First-principles data

spinel FeCr2S4 (Fd-3m), at 2.5 GPa / GGA-PBE / cell parameter a: 9.808 angstrom / density: 4.056 g/cm3 / average nearest-neighbor distance: 2.288 angstrom / shortest S–neighbor distance in the first coordination shell: 2.251 angstrom / longest center-to-vertex distance in the S coordination polyhedron: 2.381 angstrom / (V − V_0)/V_0: -2.843 % [experimental value: FeCr2S4 (cubic spinel, Fd-3m) at ambient pressure: a = 9.992 Å (300 K, powder XRD); FeCr2S4 (spinel, Fd-3m) at ambient pressure: density 3.832 g/cm³ (from unit cell)]
WTe₂, 2D sheet / HSE06@PBE / ionization potential: 4.8 eV
LuAlO3 (I4/mcm) / HSE06@PBE / calculated bandgap: 5.9 eV
Hf₄AlN₃ (#194) / PET-OMat-S (machine-learned potential) / cell volume per atom: 14 Å³ per atom
Hf₂CN (#166) / LAK / calculated bandgap: 0.0 eV
Th₂Au (#140) / r²SCAN / electronic density of states near the Fermi level (within about 0.2 eV): 1.149 states/eV per atom
ScTl₂GaSe₄ (#10) / PET-OMat-S (machine-learned potential) / lowest q = 0 optical phonon frequency ν_opt (minus sign if imaginary): -29.19 1/cm
LiNbO₃ (#160) / GW (G0W0@LDA) / calculated bandgap: 4.4 eV [experimental value: LiNbO3 (R3c): optical gap 3.7 eV (single crystal)]
wurtzite MgTe (#186), (0001) biaxial strain, ε = -4.5% / GGA-PBEsol / cell volume per atom: 32 Å³ per atom [experimental value: unstrained MgTe (P63mc): volume 33.00 Å³/atom (diffraction)]
In₅AlN₄As₂ (#8) / PET-OMAD-S (machine-learned potential) (remark: without LO-TO splitting) / highest phonon wavenumber at q = 0 (without LO–TO splitting): 642 1/cm
WMoN2 (Imm2) / GGA-PBE / longest center-to-vertex distance in the W coordination polyhedron: 2.215 angstrom
ZrMoN₂ (#164) / GGA-PBEsol / electronic density of states near the Fermi level (within about 0.2 eV): 0.323 states/eV per atom / average electron speed at the Fermi level: 3.606 10⁵ m/s
Pb₂CuO₂Br (#166) / PBE+U (remark: without LO-TO splitting) / highest phonon wavenumber at q = 0 (without LO–TO splitting): 590 1/cm
HfTa₂C₃ (#12), uniaxial strain ε = +3% along [010] / PET-OMat-S (machine-learned potential) / energy relative to the unstrained structure: 13.50 meV/atom / uniaxial stress (tension positive): 12.38 GPa
KNaZn2F6 (Fm-3m) / PW91 (remark: doubtful) / directionally averaged hole effective mass (harmonic mean): 1.138 m_0
SnSeTe (#6) / LDA / calculated bandgap: 0.0 eV
Hf₃Ti₃N₄ (#155), pressure: 4 GPa / r²SCAN / electronic density of states near the Fermi level (within about 0.2 eV): 0.386 states/eV per atom
CoNi3W8 (Pm-3m) / GGA-PBE / electronic density of states near the Fermi level (within about 0.4 eV): 1.193 states/eV per atom / degree of spin polarisation around E_F: -10.95 % / maximum local spin moment: 1.077 μB
monoclinic ZrO2 (P21/c), +2.25% biaxial strain in the (001) plane, other dimensions held / SevenNet-l3i5 (machine-learned potential) / energy relative to the unstrained structure: 17.36 meV/atom / average in-plane stress (tensile positive): 9.484 GPa
Co (#225) / GGA-PBEsol / total magnetic moment per atom: 1.7 μ_B/atom [experimental value: saturation moment per atom 1.7 μB (fcc, bulk phase value)]
BiSbTe3 (R3m) / r²SCAN+D3(BJ) / cell parameter a: 4.337 angstrom / lattice parameter c: 31.14 angstrom / density: 7.008 g/cm3 / average nearest-neighbor distance: 3.060 angstrom
LaAg₃Si₂ (#191) / PET-OMAD-S (machine-learned potential) (remark: without LO-TO splitting) / highest phonon wavenumber at q = 0 (without LO–TO splitting): 288 1/cm
BaMgSe2 (R-3m), at 4 GPa / GGA-PBE / (V − V_0)/V_0: -7.279 %
Ti₅CN₄ (#12), strained +0.75% in shear between [001] and [010] / GGA-PBEsol / electronic density of states near the Fermi level (within about 0.2 eV): 0.349 states/eV per atom / energy relative to the unstrained structure: 0.372 meV/atom / tangential stress: 1.690 GPa
hexagonal CdTe / GW (G0W0@PBE) / calculated smallest direct gap: 1.298 eV [experimental value: CdTe (P63mc): band gap 1.47 eV (film, UV-Vis absorption)]
Pb₂HfZrO₆ (#123), pressure: 4 GPa / LDA / cell parameter a: 4.068 angstrom / lattice parameter c: 8.138 angstrom / density: 9.619 g/cm3 / average nearest-neighbor distance: 2.197 angstrom / shortest Zr–neighbor distance in the first coordination shell: 2.034 angstrom / longest center-to-vertex distance in the Zr coordination polyhedron: 2.048 angstrom
beta-InSe, ε_biax = +1.6% in the (0001) plane, all other strains zero / r²SCAN+D4 (remark: without LO-TO splitting) / highest phonon wavenumber at q = 0 (without LO–TO splitting): 221 1/cm [experimental value: unstrained InSe (P63/mmc): highest zone-centre phonon 227 cm⁻¹ (micro-Raman at room temperature)]
zinc blende AlN / GW (G0W0@PBE) / calculated smallest direct gap: 5.379 eV [experimental value: AlN (F-43m): smallest direct gap 5.93 eV (film, spectroscopic ellipsometry)]
Re₂FeCu (#25), -3.6% [001] uniaxial strain, lateral dimensions fixed / GGA-PBE / average nearest-neighbor distance: 2.609 angstrom / shortest Cu–neighbor distance in the first coordination shell: 2.605 angstrom / longest center-to-vertex distance in the Cu coordination polyhedron: 2.669 angstrom
ZrZn3 (Pm-3m) / LDA (remark: without LO-TO splitting) / highest phonon wavenumber at q = 0 (without LO–TO splitting): 231 1/cm
Ta₃Nb₂C₅ (#12), (001) biaxial strain, ε = +1.2% / GGA-PBE / cell volume per atom: 11 Å³ per atom
ScTaAlAs (#59) / GGA-PBEsol / cell volume per atom: 19 Å³ per atom